First-principles data

PBEsol run on AgCo₃ in Pm-3m finished: N(E) within ~0.2 eV of E_F = 1.191 states/eV per atom, mean magnitude of the group velocity on the Fermi surface = 2.892 10⁵ m/s, spin polarization P close to the Fermi level = -75.91 %, largest on-site spin moment = 1.779 Bohr magnetons
r²SCAN run on L10 FePd in P4/mmm finished: N(E) within ~0.2 eV of E_F = 0.614 states/eV per atom, mean magnitude of the group velocity on the Fermi surface = 5.177 10⁵ m/s, spin polarization P close to the Fermi level = -59.49 %, largest on-site spin moment = 3.212 Bohr magnetons; vs measured: ordered moment 3.01 μB (for Fe, extrapolated from room temperature to 0 K, by neutron diffraction)
LDA run on SnSe in P4₂/mmc finished: N(E) within ~0.2 eV of E_F = 0.525 states/eV per atom, mean magnitude of the group velocity on the Fermi surface = 5.909 10⁵ m/s
PBEsol run on Sn2Si3C4Ge in Cm, +3% biaxial strain in the (001) plane, other dimensions held (remark: doubtful: the k-mesh, or the interpolation on it, may be too coarse) finished: N(E) within ~0.2 eV of E_F = 0.107 states/eV per atom
PBEsol run on ScVH₂ in Pmmm finished: N(E) within ~0.2 eV of E_F = 0.559 states/eV per atom
rVV10 run on WP in P-6m2, +2% uniaxial strain along [11-20], other dimensions held finished: N(E) within ~0.2 eV of E_F = 0.442 states/eV per atom, mean magnitude of the group velocity on the Fermi surface = 6.038 10⁵ m/s, elastic strain energy = 6.177 meV atom⁻¹, stress along the uniaxial loading direction (positive for tension) = 6.485 GPa
PBE+SOC run on InGaPSb in P3m1, +4.5% shear strain between [1-100] and [11-20] finished: N(E) within ~0.2 eV of E_F = 0.147 states/eV per atom
LDA run on Cd₅Al₃ in Amm2, -1.5% biaxial strain in the (001) plane (remark: doubtful: the cells may differ in a second way, such as a distortion that only some of them made, so their differences needn't come from the stated change) finished: N(E) within ~0.2 eV of E_F = 0.353 states/eV per atom
PBEsol run on Nb₂Mo₃ in C2/m, +2% uniaxial strain along [100], other dimensions held finished: N(E) within ~0.2 eV of E_F = 0.556 states/eV per atom, elastic strain energy = 6.499 meV atom⁻¹, stress along the uniaxial loading direction (positive for tension) = 6.268 GPa
PBEsol run on FeRu in P4/nmm, +3% biaxial strain in the (001) plane finished: N(E) within ~0.2 eV of E_F = 1.114 states/eV per atom, spin polarization P close to the Fermi level = 2.88 %, largest on-site spin moment = 2.280 Bohr magnetons, elastic strain energy = 18.33 meV atom⁻¹, ⟨σ_∥⟩ (tension positive) = 7.557 GPa
LDA run on BaSrSi₄ in P2/m, +0.75% biaxial strain in the (010) plane finished: N(E) within ~0.2 eV of E_F = 0.262 states/eV per atom, elastic strain energy = 0.928 meV atom⁻¹, ⟨σ_∥⟩ (tension positive) = 0.874 GPa
PW91 run on Ag₅InSnSb in Pmm2 finished: N(E) within ~0.2 eV of E_F = 0.330 states/eV per atom